We ran PET-OMat-S (machine-learned potential) on HfRu2VO8 (P-4m2) and found that its bulk modulus is 168 GPa.
We ran PBEsol on Au and found that its bulk modulus is 177 GPa. When it is measured, the bulk modulus is 172 GPa.
When L12-ordered Pd₃Ni is calculated with LDA, the bulk modulus is 231 GPa.
When Ga₂Co₃Ni₂Fe₃ (P4mm, No. 99) is calculated with MACE-MPA-0 (machine-learned potential), the bulk modulus is 176 GPa.
When stishovite (SiO₂) (P4₂/mnm, No. 136) is calculated with PET-OMat-S (machine-learned potential), the bulk modulus is 266 GPa. Experiment gives SiO2 (P42/mnm) a bulk modulus of 306 GPa (rutile type, single crystal, Brillouin scattering).
When Ag₃AsSe₄ (I4̄2m, No. 121) is calculated with PET-OMat-S (machine-learned potential), the bulk modulus is 44 GPa.
We ran r2SCAN on La2Sb (I4/mmm) and found that its bulk modulus is 54 GPa.
When fluorite-type CuAl₂ is calculated with PBEsol, the bulk modulus is 103 GPa. Experiment gives CuAl2 (I4/mcm) a bulk modulus of 113.4 GPa (4.2 K, ultrasonic pulse-echo).
When greenockite (CdS) is calculated with PBEsol, the bulk modulus is 62 GPa. As measured, CdS (P63mc) has a bulk modulus of 61.5 GPa.
When Ca₂Sr₂As₂O (Imm2, No. 44) is calculated with r2SCAN, the bulk modulus is 53 GPa.
We ran PET-MAD-S 1.6+D3(BJ) (machine-learned potential) on GeC (P3m1) and found that its bulk modulus is 184 GPa.
When SiGeP₂O (P2₁, No. 4) is calculated with SevenNet-l3i5 (machine-learned potential), the bulk modulus is 24 GPa.